DFT results

| Formula | Symmetry | Case | Functional | Calculated band gap Eg [eV] | lab value |
|---|---|---|---|---|---|
| molybdenum phosphide MoP₆ | #10 | - | PBE | 0.00 | - |
| K2GeBr6 | P-3m1 | - | rev-vdW-DF2 | 0.46 | - |
| Ba2CdH6 | I4/mmm | - | an optimally tuned hybrid with spin-orbit coupling | 2.80 | - |
| intermetallic LaRu₂IrBe₂ | #65 | - | r²SCAN | 0.00 | - |
| magnesium gallium bismuth telluride MgGaBiTe | #25 | - | HSE06 | 0.00 | - |
| thallium platinum sulfide Tl₂Pt₃S₄ | #84 | - | r²SCAN+rVV10 | 0.27 | - |
| PbSnBr4 | Pmc21 | - | r²SCAN+rVV10 | 3.01 | - |
| thallium lanthanum telluride TlLaTe₂ | #123 | - | HSE06 | 0.00 | - |
| KGeOsO₅ | #15 | - | r²SCAN | 1.06 | - |
| Sc2Hf5O13 | P1 | - | HSE06 | 6.13 | - |
| caesium perchlorate (CsClO₄) | #216 | - | r²SCAN | 6.30 | - |
| ThI₃F | #12 | - | rev-vdW-DF2 | 1.87 | - |
| manganese zirconium oxide MnZrO₃ | #148 | - | r²SCAN | 2.93 | - |
| bismuth thiochloride (BiSCl) | #62 | - | r²SCAN | 2.26 | band gap 1.89 eV (experimental value quoted from Springer Materials) |
| strontium iron molybdenum oxide Sr₄Fe₃MoO₁₂ | #12 | - | r²SCAN+U | 1.61 | - |
| rubidium lead antimonide RbPbSb | #186 | - | HSEsol | 0.63 | - |
| lithium ruthenium copper arsenide LiRu₂CuAs₂ | #99 | without spin polarization | r²SCAN+rVV10 | 0.00 | - |
| thallium indium bromide Tl₂InBr₃ | #38 | - | DD-RSH-CAM with spin-orbit coupling | 2.20 | - |
| cesium lanthanum copper selenide CsLa₂CuSe₄ | #63 | - | r²SCAN+rVV10 | 1.18 | - |
| Rb₄Si₂Se₃S₃ | #8 | - | r²SCAN+rVV10 | 2.88 | - |
| trilithium tantalate (Li₃TaO₄) | #31 | - | r²SCAN | 6.04 | Li3TaO4 (alloy, Fm-3m): band gap 4.65 eV |
| lithium beryllium phosphate (LiBePO₄) | #33 | - | an optimally tuned hybrid | 10.72 | - |
| CrOs3 | P63/mmc | - | r²SCAN | 0.00 | - |
| RbKBi2O4 | C2 | - | DD-RSH-CAM with spin-orbit coupling | 3.96 | - |
| beryllium manganese chloride BeMnCl₄ | #121 | - | r²SCAN+U | 4.79 | - |
| Li7N2Cl | R-3m | - | an optimally tuned hybrid | 3.07 | - |
| cesium cobalt oxide Cs₃Co₂O₅ | #5 | - | r²SCAN+U | 1.28 | - |
| Cs2PbHgF6 | Fm-3m | - | DD-r²SCANH with spin-orbit coupling | 5.14 | - |
| intermetallic ScMnBe₄ | #216 | - | r²SCAN | 0.00 | - |
| strontium hafnium oxide Sr₂HfO₄ | #14 | - | HSE06 | 5.64 | - |
| TaVTe | P4/nmm | - | PBE | 0.00 | - |
| intermetallic Na₂PtBi | #216 | - | HSE06 | 0.00 | - |